Simulation summary

* NbW6 (Fmmm, #69), under uniaxial strain of -0.5% in the [001] direction: GGA-PBE density of states within about 0.2 eV of the Fermi level 0.406 states/eV per atom, energy relative to the unstrained cell 0.464 meV/atom, uniaxial stress, positive in tension -1.742 GPa
* GaSb (P6_3mc, #186), same cell size and shape as InSb: LDA bulk modulus 18 GPa [measured: unstrained GaSb (zincblende, F-43m): bulk modulus = 56.3 GPa]
* InSbTe3 (C2/m, #12), same cell size and shape as BiSbTe3: PBE+D3(BJ) density of states within about 0.2 eV of the Fermi level 0.502 states/eV per atom
* Ge2As2STe4 (Cm, #8): MS2 (remark: doubtful: it includes the strain energy of another functional's geometry) energy of formation 0.01 eV per atom
* InS, 2D sheet: HSE06@PBE ionization potential 6.86 eV
* Sr3Cr2O6 (R-3c, #167): r²SCAN largest spin moment on one atom 2.800 μB
* SrSb2Cr2O8 (R-3, #148): PBE+U largest spin moment on one atom 2.940 μB
* lithium niobate-type MgTiO3: rigid-ion Morse (force field) (remark: without LO-TO splitting) top optical phonon 822 cm⁻¹ [measured: MgTiO3 (R-3): highest zone-centre phonon = 714 cm⁻¹ (powder, 293 K, Raman spectroscopy)]